At the DFT-LDA level, Sc3Bi2 intermetallic [R-3m, #166] shows a density of states within about 0.2 eV of the Fermi level of 1.078 states/eV per atom.

At the HSE06 hybrid DFT level, the cesium beryllium phosphide Cs4BeP2 [R-3m, #166] shows an elastic Debye temperature of 133.6 K.

At the HSE06+D3(BJ) level, Mg2Nb2IBr7 [Cm, #8] (remark: doubtful) shows a calculated smallest direct gap of 0.504 eV.

At the GGA-PBEsol level, the rhodium gallium sulfide RhGaS [Pmn2_1, #31] shows a volume of 15.8 Å³ per atom.

At the HSE12s level, LiK2AgO2 [I4/mmm] shows a volume of 19.6 Å³ per atom.

According to r2SCAN meta-GGA, SrPbSSe [R3m, #160] has a volume of 28.8 Å³ per atom.

At the GGA-PBEsol level, Sc2S2Te [Immm, #71] (remark: without LO-TO splitting) shows a highest zone-center phonon of 331 cm⁻¹.

At the DFT-LDA level, Al4As3Sb [R3m] shows a formation energy of -0.40 eV per atom.

At the HSE06 hybrid DFT level, TiMo intermetallic [Fd-3m, #227] shows a density of states within about 0.2 eV of the Fermi level of 1.170 states/eV per atom and a mean Fermi velocity of 4.923 10⁵ m/s.

According to PET-OMAD-S (machine-learned potential), the copper mercury indium selenide Cu2HgIn2Se5 [Cm, #8] has a bulk modulus of 57 GPa.

At the vdW-DF-cx level, GaI2 [C2/m] shows a volume of 40.2 Å³ per atom. In experiments on GaI2 (R3c), the volume is 39.97 Å³/atom (diffraction).

At the EAM (force field) level, Zr3CoAu5Al3 intermetallic [Imm2, #44] (remark: doubtful: it relaxed to a cell whose proportions differ from the given one's by over 8%; without LO-TO splitting) shows a highest zone-center phonon of 217 cm⁻¹.

According to DFT-LDA, the cadmium aluminum oxide Cd2Al2O5 [R3m, #160] has an electron effective mass of 0.22 electron masses.

According to r2SCAN meta-GGA, BaHgZn2Ga intermetallic [Imm2, #44] (under 2 GPa) has a lowest optical phonon at the zone centre (negative if imaginary) of 48.58 cm⁻¹.

At the HSE06 hybrid DFT level, Pb2HgSTe2 [P-3m1] (remark: doubtful: it includes the strain energy of another functional's geometry) shows a formation energy of -0.32 eV per atom.

According to DFT-LDA, BaCaF4 [I41/amd] (on the lattice of SrCaF4) has a calculated smallest direct gap of 7.298 eV.